DFT results

HSE06 gives tetragonal AlInN4Y2 in No. 82 a calculated E_g^dir of 3.039 eV.
DD-r2SCANH gives tetragonal lithium zinc phosphate in No. 82 (under uniaxial strain of +1% in the [100] direction) a calculated E_g^dir of 9.597 eV.
HSE06 predicts that B3GaN4 in P3m1 has a calculated E_g^dir of 4.626 eV.
Experimentally, CuAlS2 (I-42d) at ambient pressure has a band gap of 3.5 eV (optical absorption and thermoreflectance). HSE06 predicts that CuAlS2 in P-4m2 (at 6 GPa) has a calculated E_g^dir of 3.102 eV.
Measurements on unstrained ZnO (P63mc) find a band gap of 3.37 eV (powder, 10 K, photoluminescence). mBJ gives B4 zinc oxide (-3% biaxial strain in (10-10), no Poisson relaxation) a calculated E_g^dir of 2.667 eV.
r2SCAN gives monoclinic AsCa2O7V in No. 8 (under uniaxial strain of +1% in the [100] direction) a calculated E_g^dir of 4.100 eV.
DD-r2SCANH predicts that MgHgSe2 in I-42d (-2% uniaxial strain along [001]) has a calculated E_g^dir of 1.968 eV.
HSEsol gives monoclinic Mg3O4Zn in No. 12 (at 6 GPa) a calculated E_g^dir of 5.827 eV.